Computed values

compound & space group & case & observed & method & remark & mean atomic volume [Å³/atom] \\
\hline
K$_{2}$ClBr & R$\bar{3}$m & - & - & DFT-LDA & - & 30.2 \\
NbWRe & Cmmm & 1/1 superlattice & - & MACE-MPA-0 (machine-learned potential) & - & 16.3 \\
Cd$_{2}$Sn$_{2}$SSe$_{2}$Te & Pmm2 & 4/4 superlattice & - & DFT (PBEsol) & - & 24.8 \\
SnGeSe$_{2}$ & Cm & - & - & PET-MAD-S 1.6 (machine-learned potential) & - & 26.0 \\
Ni$_{2}$SeS & R3m & 2/2 superlattice & - & r2SCAN meta-GGA & - & 14.7 \\
NbMoSSeTe$_{2}$ & P3m1 & 1/1 superlattice & - & rev-vdW-DF2 & - & 22.7 \\
WMoS4 & P-6m2 & - & - & GFN1-xTB (tight binding) & doubtful: it relaxed to a cell whose proportions differ from the given one's by over 8% & 17.3 \\
ZnGeAsP & P$\bar{4}$ & 2/2 superlattice & - & SevenNet-l3i5 (machine-learned potential) & - & 21.9 \\
HfTiGe$_{2}$ & Amm2 & - & - & rev-vdW-DF2 & - & 17.7 \\
Cd₃SSeTe & Cm & - & - & PET-OMat-S (machine-learned potential) & - & 30.6 \\
Cs4PdPtC4 & P-3m1 & 2 + 2 superlattice & - & DFT (PBE) & - & 30.2 \\
4H-ZnS & P63mc & - & volume = 19.81 Å³/atom (4-layer polytype, diffraction) & PET-OMat-S (machine-learned potential) & - & 20.2 \\
Co$_{2}$Cu$_{2}$AlIn & P3m1 & 2/2 superlattice & - & DFT (PBE) & - & 14.0 \\
InAlAsBi & Pmm2 & - & - & PET-MAD-S 1.6 (machine-learned potential) & - & 30.0 \\
AgPt & Pmmn & 2/2 superlattice & - & EAM (force field) & doubtful: it relaxed to a cell whose proportions differ from the given one's by over 8% & 15.6 \\
SiGeC6 & P-4m2 & 1 + 1 superlattice & - & DFT (PBEsol) & - & 8.4 \\